First-principles data

We ran PET-OMAD-S (machine-learned potential) on CaZrCd4Sb4 [P2/m, #10] (remark: doubtful: it relaxed to a cell whose proportions differ from the given one's by over 8%) and found that its lowest zone-center optical phonon frequency (negative if imaginary) is -29.12 cm-1. When unstrained AlSb (phase not stated) is measured, the band gap is 1.65 eV (77 K, indirect). When wurtzite AlSb (-1.2% biaxial strain in the (0001) plane) is calculated with HSE06@PBE, the calculated energy band gap is 1.57 eV. When LaScHf2O7 [C2, #5] (+0.8% uniaxial strain along [010]) is calculated with DFT (PBEsol), the longest O–neighbour distance in the first coordination sphere is 2.275 Å and the ⟨ε⊥⟩ is -0.152 %. We ran GFN1-xTB (tight binding) on SiC [P-6m2, #187] (+3.6% biaxial strain in the (0001) plane, other dimensions held) and found that its lowest zone-center optical phonon frequency (negative if imaginary) is 10.60 cm-1. We ran MACE-MPA-0+D3(BJ) (machine-learned potential) on B3N2P [Amm2, #38] and found that its lowest zone-center optical phonon frequency (negative if imaginary) is -302.7 cm-1. We ran rSCAN on Cu3NbTe2S2 [Cmm2, #35] (remark: doubtful: it includes the strain energy of another functional's geometry) and found that its E_f is -0.56 eV atom⁻¹. When Sn2GeSi [R3m] (+2.4% uniaxial strain along [11-20], other dimensions held) is calculated with DFT (PBE), the electronic DOS in a window of about ±0.2 eV centered on the Fermi energy is 0.191 states/eV per atom, the average Fermi velocity is 4.862 10⁵ m/s, the strain energy is 3.360 meV/atom and the uniaxial stress σ (positive in tension) is 1.679 GPa. When MgSiAs2 (I-42d) is measured, the band gap is 1.83 eV. We ran DFT-LDA on chalcopyrite MgSiAs2 and found that its calculated energy band gap is 1.40 eV.